Calculated properties

compound, symmetry, case, functional, remark, ω_max(Γ) [cm-1], measured
Al2GaIn3N6, P3m1, "+2.4% (0001) biaxial strain, out-of-plane dimension fixed", HSE06, without LO-TO splitting, 780, -
Al4As6BIn, P3m1, -, PBEsol, without LO-TO splitting, 620, -
Cl5ORb2W, I4mm, uniaxial strain ε = -0.75% along [001], PET-OMat-S (machine-learned potential), without LO-TO splitting, 876, -
K2NaLiS2, P-4m2, -, PBEsol, without LO-TO splitting, 315, -
OPScSe2Te, P1, -, PBEsol, without LO-TO splitting, 901, -
AsNbZr, I4/mmm, under biaxial strain of -1.6% in the (001) plane, PET-OMAD-S (machine-learned potential), without LO-TO splitting, 271, -
CsF6HgLi, P3m1, -, PBEsol, without LO-TO splitting, 470, -
MoO4Sr, R-3m, -, PBEsol, without LO-TO splitting, 787, "MoO4Sr (I41/a): highest zone-centre phonon 886 cm⁻¹ (powder, FT-Raman)"
YScO3, Imma, -, r2SCAN, without LO-TO splitting, 704, -
KF, Fm-3m, +1.6% biaxial strain in the (111) plane, r2SCAN, without LO-TO splitting, 192, unstrained KF (Fm-3m): highest zone-centre phonon 185.8 cm⁻¹
In2PtZn, P63/mmc, -, PBEsol, without LO-TO splitting, 176, -
Ag6AlCd, P-6m2, -, MACE-MPA-0 (machine-learned potential), without LO-TO splitting, 176, -
YCu2Zn3, P6/mmm, -, PBEsol, without LO-TO splitting, 273, -
AsTa, I41md, -, r2SCAN, without LO-TO splitting, 258, "highest zone-centre phonon 260.9 cm⁻¹ (non-centrosymmetric body-centred tetragonal, single crystal, 300 K, polarized Raman scattering)"
CuO2Sn, P63/mmc, -, r2SCAN, without LO-TO splitting, 517, -
As2GeTe4, R-3m, uniaxial strain ε = -1.2% along [1-100], rVV10, without LO-TO splitting, 181, -
Hg4S2SeTe, I-42m, -, Stillinger-Weber (force field), without LO-TO splitting, 335, -
NiPdTi4, Cmmm, using the Ti4PdAu cell parameters, PET-OMat-S (machine-learned potential), without LO-TO splitting, 267, -
HfLa2MgO6, R-3, -, MACE-MPA-0 (machine-learned potential), without LO-TO splitting, 685, -
AsCo4La2P3, Amm2, -, PBEsol, without LO-TO splitting, 384, -
RhScSe, F-43m, -, PBEsol, without LO-TO splitting, 236, -
Al2B4As3Sb3, P3m1, -, PET-MAD-S 1.6 (machine-learned potential), without LO-TO splitting, 647, -
BaMgZn2, Amm2, -, MACE-MPA-0 (machine-learned potential), without LO-TO splitting, 176, -
BiNa3S4, I-42m, using the Ag3BiS4 cell parameters, PBEsol, without LO-TO splitting, 368, -
BiInO2S, P4mm, -, r2SCAN, without LO-TO splitting, 531, -
C3Si5, R3m, -, MACE-MPA-0 (machine-learned potential), without LO-TO splitting, 776, -
Sc2C, P-3m1, -0.5% biaxial strain in the (0001) plane, WC, without LO-TO splitting, 482, -
YHCl2, P63/mmc, -, HSE06+D3(BJ), without LO-TO splitting, 1289, -
O5Sc2Si, Cmc21, -, HSE06, without LO-TO splitting, 1032, -
Ag3GeZr2, Pmm2, -, MACE-MPA-0 (machine-learned potential), without LO-TO splitting, 199, -
CdCo2P2, I4/mmm, "+1.5% (100) biaxial strain, out-of-plane dimension fixed", PBEsol, without LO-TO splitting, 441, -
CuGa3P2Te2, P-4m2, using the CuGa3P2Se2 cell parameters, r2SCAN, without LO-TO splitting, 394, -